{"compound": "rhombohedral LaBN2", "space_group": "R-3m, no. 166", "method": "DFT (r2SCAN)", "remark": "without LO-TO splitting", "highest Γ-point phonon frequency [cm^-1]": 1701}
{"compound": "monoclinic ScSbSe3", "space_group": "P21/m, no. 11", "method": "PET-OMAD-S+D3(BJ) (machine-learned potential)", "enthalpy of formation [eV atom⁻¹]": -0.95}
{"compound": "trigonal MoSi5Ge6", "space_group": "P3m1, no. 156", "method": "DFT (PBEsol)", "density of states N(E) averaged over approximately EF ± 0.4 eV [states/eV per atom]": 0.354, "modulus of rigidity (Hill average) [GPa]": 40.54, "modulus of elasticity (Hill average) [GPa]": 104.5, "elastic constant C11 [GPa]": 135.2, "elastic constant C12 [GPa]": 51.92, "elastic constant C13 [GPa]": 48.03}
{"compound": "monoclinic ordered VSe0.75S1.25", "space_group": "Cm, no. 8", "method": "rVV10", "mean atomic volume [Å^3/atom]": 19.2}
{"compound": "tetragonal Hf3MoRu2", "space_group": "P4/mmm, no. 123", "method": "DFT (PBEsol)", "electrical resistivity at 300 K [μΩ-cm]": 12.4}
{"compound": "Na2CdSiS3Te", "space_group": "Cm", "method": "hybrid DFT (HSE06)", "remark": "without LO-TO splitting", "highest Γ-point phonon frequency [cm^-1]": 546}
{"compound": "trigonal ordered K0.5Na0.5ZnP", "space_group": "P-3m1, no. 164", "method": "PET-OMAD-S+D3(BJ) (machine-learned potential)", "lowest zone-center optical phonon frequency (negative if imaginary) [cm^-1]": 71.71, "average lattice thermal conductivity at room temperature [W/(m·K)]": 3.601, "κL perpendicular to c at room temperature [W/(m·K)]": 4.755, "c-axis component of the lattice thermal conductivity tensor at room temperature [W/(m·K)]": 1.293, "mean phonon thermal conductivity κph at room temperature, excluding phonon-isotope scattering [W/(m·K)]": 3.664}
{"compound": "tetragonal CaScS2", "space_group": "P4/mmm, no. 123", "method": "DFT (r2SCAN)", "enthalpy of formation [eV atom⁻¹]": -2.22}
{"compound": "trigonal ordered Cd0.125Mg0.875S0.625Se0.375", "space_group": "P3m1, no. 156", "method": "PET-OMat-S (machine-learned potential)", "mean atomic volume [Å^3/atom]": 24.9}
{"compound": "orthorhombic gold(II) fluoride (AuF2)", "space_group": "Cmce, no. 64", "method": "HSE06+D3(BJ)", "lowest zone-center optical phonon frequency (negative if imaginary) [cm^-1]": -410.9}
{"compound": "tetragonal ordered AgBr0.2I0.8", "space_group": "I4/mmm, no. 139", "system": "biaxially strained by -1% in the (110) plane", "method": "DFT (r2SCAN)", "ΔE vs. the undeformed cell [meV/atom]": 1.078, "half-trace of the in-plane stress tensor (compression negative) [GPa]": -0.638}
{"compound": "Ba4SSe3", "space_group": "Cmmm", "method": "DFT-LDA", "calculated band gap Eg [eV]": 1.87}
{"compound": "cubic FeCo3Mn4", "space_group": "Im-3m, no. 229", "method": "MEAM (force field)", "modulus of rigidity (Hill average) [GPa]": 45.79, "modulus of elasticity (Hill average) [GPa]": 126.3, "elastic constant C11 [GPa]": 192.0, "elastic constant C12 [GPa]": 166.0, "elastic constant C44 [GPa]": 98.73, "Voigt-Reuss-Hill Poisson ratio ν_VRH": 0.380}
{"compound": "monoclinic CuAgGeS2Te", "space_group": "Cm, no. 8", "system": "biaxially strained by +3% in the (010) plane", "method": "PET-MAD-S 1.6 (machine-learned potential)", "lowest zone-center optical phonon frequency (negative if imaginary) [cm^-1]": 40.44}
{"compound": "trigonal Al6PAs2Sb3", "space_group": "P3m1, no. 156", "system": "biaxially strained by -0.75% in the (0001) plane", "method": "PET-OMat-S (machine-learned potential)", "average lattice thermal conductivity at room temperature [W/(m·K)]": 17.60, "κL perpendicular to c at room temperature [W/(m·K)]": 20.73, "c-axis component of the lattice thermal conductivity tensor at room temperature [W/(m·K)]": 11.34, "mean phonon thermal conductivity κph at room temperature, excluding phonon-isotope scattering [W/(m·K)]": 17.78}
{"compound": "cubic RuPdSi2", "space_group": "Fm-3m, no. 225", "method": "MACE-MPA-0 (machine-learned potential)", "modulus of rigidity (Hill average) [GPa]": 18.59, "modulus of elasticity (Hill average) [GPa]": 54.24, "elastic constant C11 [GPa]": 231.8, "elastic constant C12 [GPa]": 216.5, "elastic constant C44 [GPa]": 33.09, "Voigt-Reuss-Hill Poisson ratio ν_VRH": 0.459}
{"compound": "Zr2AsP", "space_group": "R3m", "method": "hybrid DFT (HSE06)", "remark": "doubtful: it includes the strain energy of another functional's geometry", "enthalpy of formation [eV atom⁻¹]": -1.48}
{"compound": "monoclinic LuFCl2", "space_group": "C2/c, no. 15", "method": "DFT (PBEsol)", "calculated lowest direct band-gap energy E_dir [eV]": 4.861}
{"compound": "tetragonal SrBrI", "space_group": "P4/nmm, no. 129", "method": "DFT (r2SCAN)", "enthalpy of formation [eV atom⁻¹]": -2.31}
{"compound": "tetragonal BaPtIrGe2", "space_group": "I-4m2, no. 119", "method": "optPBE-vdW", "density of states N(E) averaged over approximately EF ± 0.2 eV [states/eV per atom]": 0.442}
{"compound": "BaZnGa", "space_group": "P63/mmc", "system": "on the lattice of SrZnGa", "method": "HSEsol", "remark": "doubtful: it relaxed to a cell whose proportions differ from the given one's by over 8%", "density of states N(E) averaged over approximately EF ± 0.2 eV [states/eV per atom]": 0.663}
{"compound": "cubic scandium orthoaluminate (ScAlO3)", "space_group": "Pm-3m, no. 221", "observed": "ScAlO3 (Pnma): bulk modulus 218 GPa (isothermal equation of state from diffraction to 5.2 GPa)", "method": "SevenNet-l3i5 (machine-learned potential)", "bulk modulus K [GPa]": 219}
{"compound": "hexagonal MoAlB4", "space_group": "P6/mmm, no. 191", "system": "uniaxial [1-100] strain of -1.6%", "method": "DFT (r2SCAN)", "density of states N(E) averaged over approximately EF ± 0.2 eV [states/eV per atom]": 0.360, "ΔE vs. the undeformed cell [meV/atom]": 3.859, "tension-positive uniaxial stress [GPa]": -8.968}
{"compound": "rhombohedral silver(I) phosphate (Ag3PO4)", "space_group": "R3c, no. 161", "method": "DFT (PBEsol)", "remark": "without LO-TO splitting", "highest Γ-point phonon frequency [cm^-1]": 986}